Formula  Symmetry  Case  Theory  Remark  Result  measured
Al3BAs4  Amm2, no. 38  -  SevenNet-0 (machine-learned potential)  -  formation energy -0.2 eV/atom  -
CsKPdC2  P3m1, no. 156  -  vdW-DF-C09  -  bulk modulus 41 GPa  -
HfZrS2Se2  P2/m, no. 10  -  r2SCAN+D3(BJ)  -  lattice constant a 6.061 Å; lattice constant b 3.703 Å; lattice constant c 6.419 Å; density 5.669 g/cm³; mean distance to the nearest neighbour 2.591 Å; mean distance from Zr to its 6 nearest neighbours 2.642 Å  -
MgScCu4  F-43m, no. 216  under uniaxial strain of -1% in the [111] direction  DFT-r2SCAN  -  volume 14 Å³/atom  -
C2Br4S2  P21/c, no. 14  -  rVV10  -  volume 25 Å³/atom  -
Ba2Rh4Ga2AsP  Amm2, no. 38  -  DFT-r2SCAN  -  mean distance from P to its 4 nearest neighbours 2.304 Å  -
ZnAg  R-3m, no. 166  same cell size and shape as AuAg  DFT-r2SCAN  -  resistivity times mean free path, ρλ (in the basal plane) 8.854 10⁻¹⁶ Ω m²; resistivity times mean free path, ρλ (along c) 9.030 10⁻¹⁶ Ω m²  -
MgB2S4  I4/m, no. 87  -  DFT-PBEsol  -  formation energy -0.7 eV/atom  -
BiAlO3  R-3, no. 148  -  DFT-PBEsol  -  volume 14 Å³/atom  -
Mg2LaZn2  Fmmm, no. 69  -  PET-OMat-S (machine-learned potential)  -  volume 23 Å³/atom  -
Pb2Si3Ge5  R3m  on the lattice of Sn2Si3Ge5  DFT (LDA)  -  density of states within about 0.2 eV of the Fermi level 0.141 states/eV per atom  -
Hf2WAl3  R-3m, no. 166  -  DFT-r2SCAN  -  resistivity at 300 K 30 μΩ cm  -
K3InNb2O8  P-3m1, no. 164  -  DFT-r2SCAN  -  formation energy -2.5 eV/atom  -
MgSc3N  Pm-3m, no. 221  -  DFT-HSE06  without LO-TO splitting  highest zone-center phonon 392 cm-1  -
CsRb2Na3Bi2  R-3m, no. 166  -  r2SCANh  -  calculated band gap 0.8 eV  -
Sr2Ca2Zn2P2BiSb  Cm, no. 8  -  DFT-HSE06  -  volume 27 Å³/atom  -
TiRuAl4  Amm2  -  DFT-PBEsol  -  lowest optical phonon at the zone centre (negative if imaginary) 150.1 cm⁻¹; electron-phonon coupling constant λ 0.267; electrons' mean free path at 300 K 7.973 nm  -
Al2PNbO8  Cmmm, no. 65  -  r2SCAN+D3(BJ)  -  hole mass (harmonic mean over directions) 1.850 m_e  -
Rb2NaLi3H6  C2, no. 5  -  r2SCAN+D3(BJ)  -  hole mass (harmonic mean over directions) 0.636 m_e; highest zone-centre vibration of the computed cell 1152 cm⁻¹  -
Na2InGaTe4  I-42m, no. 121  -  DFT-r2SCAN  -  formation energy -0.7 eV/atom  -
CuC2N3  Cmcm, no. 63  -  r2SCAN+D3(BJ)  without LO-TO splitting  highest zone-center phonon 2405 cm-1  highest zone-centre phonon 2294 cm⁻¹ (powder, Raman and infrared spectroscopy)
BaLaCuSe3  Cmcm  -  DFT-HSE06  -  calculated smallest direct gap 2.248 eV  -
RbBrCl2  P63/mmc, no. 194  -  PBEsol+D4  -  mean electronic relative permittivity 2.549; long-wavelength refractive index (mean over directions) 1.597; birefringence (extraordinary less ordinary index) 0.511  -
Be2Mg2OTe3  P-4m2, no. 115  -  DFT-PBEsol  -  formation energy -0.6 eV/atom  -